Calculated properties

Calculations on ordered Ta$_{0.5}$Nb$_{0.5}$C (space group P$\bar{3}$m1) with PBEsol yield an intrinsic resistivity at 300 K of 31.3 uOhm cm.

As measured, AuCu (P4/mmm) has a volume of 14.39 Å³/atom (diffraction). With EAM (force field), we obtain for L10 AuCu a volume per atom of 14.4 Å^3/atom.

With BLYP, we obtain for CuScO$_2$ (space group R$\bar{3}$m) (in the unit cell of CuGaO$_2$) a C33 of 473.8 GPa, a C44 of 11.30 GPa and a Poisson's ratio ν$_H$ in the Hill approximation of 0.396.

With PET-OMAD-S (machine-learned potential), we obtain for ilmenite-type ZnSiO3 (space group R-3) (remark: without LO-TO splitting) a highest optical phonon frequency at Γ of 765 cm^-1.